{"compound": "Sr₂In₃MnO₈", "space_group": "P2₁", "method": "PBE+U", "atomic volume [Å³ per atom]": 15}
{"compound": "Mn₃Sn₃SiO₈", "space_group": "Cmc2₁", "method": "PBE+U", "atomic volume [Å³ per atom]": 20}
{"compound": "Zn₂BiBr", "space_group": "R3̄m", "system": "2 GPa", "method": "r2SCAN", "atomic volume [Å³ per atom]": 24}
{"compound": "dilithium oxide (Li₂O)", "space_group": "Fm3̄m", "system": "+2% (111) biaxial strain", "method": "PBE+D3(BJ)", "atomic volume [Å³ per atom]": 8, "measured": "unstrained Li2O (Fm-3m): volume = 8.23 Å³/atom (diffraction)"}
{"compound": "PtNi3Si4", "space_group": "Cmc21", "system": "+1.6% uniaxial strain along [010]", "method": "PBE", "atomic volume [Å³ per atom]": 13}
{"compound": "elemental magnesium (Mg)", "space_group": "R3̄m", "method": "r2SCAN", "atomic volume [Å³ per atom]": 22, "measured": "Mg (P63/mmc): volume = 23.24 Å³/atom (diffraction)"}
{"compound": "RuCo₂Si₆", "space_group": "P3̄m1", "method": "LDA", "atomic volume [Å³ per atom]": 13}
{"compound": "Fe₃CoNi₈", "space_group": "Pmmm", "method": "EAM (force field)", "atomic volume [Å³ per atom]": 11}
{"compound": "sodium bismuth disulfide (NaBiS₂)", "space_group": "R3̄m", "method": "PBE+D3(BJ)", "atomic volume [Å³ per atom]": 23}
{"compound": "MgZnO₂", "space_group": "P3m1", "method": "LDA", "atomic volume [Å³ per atom]": 12}
{"compound": "Sr₂HfNbO₆", "space_group": "P4/mmm", "method": "MACE-MPA-0 (machine-learned potential)", "atomic volume [Å³ per atom]": 14}
{"compound": "B2 MgLa", "space_group": "Pm-3m", "method": "MACE-MPA-0 (machine-learned potential)", "atomic volume [Å³ per atom]": 31, "measured": "volume = 31.05 Å³/atom (diffraction)"}